{"compound": "Sr3Si5", "space_group": "P-62m", "method": "DFT-PBEsol", "elastic constant C33 [GPa]": 84.93, "elastic constant C44 [GPa]": 37.18, "Poisson's ratio (Hill average)": 0.201, "longitudinal speed of sound in a polycrystal [km/s]": 5.364, "transverse speed of sound in a polycrystal [km/s]": 3.281, "elastic Debye temperature [K]": 371.2}
{"compound": "Sn2TiSe6", "space_group": "R-3", "method": "rVV10", "elastic constant C33 [GPa]": 38.58, "elastic constant C44 [GPa]": 4.69, "Poisson's ratio (Hill average)": 0.360}
{"compound": "NiPtCa2Ge2", "space_group": "P-4m2", "method": "DFT-PBEsol", "elastic constant C33 [GPa]": 93.28, "elastic constant C44 [GPa]": 33.18, "Drude plasma energy (mean over directions) [eV]": 4.057, "Drude plasma energy (in the basal plane) [eV]": 4.549, "Drude plasma energy (along c) [eV]": 2.825, "resistivity times mean free path, ρλ (mean over directions) [10⁻¹⁶ Ω m²]": 13.18}
{"compound": "Sn3CuBa", "space_group": "I4mm", "method": "optB88-vdW", "elastic constant C33 [GPa]": 79.38, "elastic constant C44 [GPa]": 25.82, "Poisson's ratio (Hill average)": 0.317, "longitudinal speed of sound in a polycrystal [km/s]": 3.348, "transverse speed of sound in a polycrystal [km/s]": 1.733, "elastic Debye temperature [K]": 190.3}
{"compound": "RuNbB", "space_group": "P-62m", "method": "DFT-PBEsol", "elastic constant C33 [GPa]": 386.2, "elastic constant C44 [GPa]": 191.5, "Poisson's ratio (Hill average)": 0.279, "longitudinal speed of sound in a polycrystal [km/s]": 7.302, "transverse speed of sound in a polycrystal [km/s]": 4.045, "elastic Debye temperature [K]": 585.2, "observed": "RuNbB (Pmma): Debye temperature = 468 K (from the low-temperature heat capacity)"}
{"compound": "Mo5Ta", "space_group": "P-3m1", "method": "DFT-PBEsol", "elastic constant C33 [GPa]": 404.0, "elastic constant C44 [GPa]": 136.6, "Drude plasma energy (mean over directions) [eV]": 7.732, "Drude plasma energy (in the basal plane) [eV]": 7.667, "Drude plasma energy (along c) [eV]": 7.861, "resistivity times mean free path, ρλ (mean over directions) [10⁻¹⁶ Ω m²]": 7.258}
{"compound": "ScLa2Y", "space_group": "I-4m2", "method": "DFT-PBEsol", "elastic constant C33 [GPa]": 52.86, "elastic constant C44 [GPa]": 26.91, "Drude plasma energy (mean over directions) [eV]": 3.612, "Drude plasma energy (in the basal plane) [eV]": 3.720, "Drude plasma energy (along c) [eV]": 3.388, "resistivity times mean free path, ρλ (mean over directions) [10⁻¹⁶ Ω m²]": 10.89}
{"compound": "Zr2Ge", "space_group": "P4/nmm", "method": "DFT-PBEsol", "elastic constant C33 [GPa]": 280.1, "elastic constant C44 [GPa]": 70.36, "Drude plasma energy (mean over directions) [eV]": 3.776, "Drude plasma energy (in the basal plane) [eV]": 3.885, "Drude plasma energy (along c) [eV]": 3.546, "resistivity times mean free path, ρλ (mean over directions) [10⁻¹⁶ Ω m²]": 16.64}
{"compound": "Rh4TiMg3", "space_group": "P4/mmm", "method": "DFT-PBEsol", "elastic constant C33 [GPa]": 218.2, "elastic constant C44 [GPa]": 80.90, "Poisson's ratio (Hill average)": 0.287, "longitudinal speed of sound in a polycrystal [km/s]": 5.685, "transverse speed of sound in a polycrystal [km/s]": 3.108, "elastic Debye temperature [K]": 423.8}
{"compound": "Ga2AgV", "space_group": "P4/mmm", "method": "DFT-PBEsol", "elastic constant C33 [GPa]": 177.4, "elastic constant C44 [GPa]": 28.21, "Drude plasma energy (mean over directions) [eV]": 4.021, "Drude plasma energy (in the basal plane) [eV]": 4.057, "Drude plasma energy (along c) [eV]": 3.946, "resistivity times mean free path, ρλ (mean over directions) [10⁻¹⁶ Ω m²]": 15.38}
{"compound": "Sn4GeTe5", "space_group": "I4", "method": "DFT-PBEsol", "elastic constant C33 [GPa]": 112.3, "elastic constant C44 [GPa]": 11.98, "Poisson's ratio (Hill average)": 0.240, "longitudinal speed of sound in a polycrystal [km/s]": 3.503, "transverse speed of sound in a polycrystal [km/s]": 2.048, "elastic Debye temperature [K]": 217.2, "observed": "Sn0.8Ge0.2Te (alloy, NaCl type, Fm-3m): Debye temperature = 130 K (powder, effective value for Sn atoms, cubic phase, p-type, Mössbauer recoilless fraction)"}
{"compound": "BeCN2", "space_group": "I-4m2", "method": "optB86b-vdW", "elastic constant C33 [GPa]": 463.3, "elastic constant C44 [GPa]": 7.25, "Poisson's ratio (Hill average)": 0.369}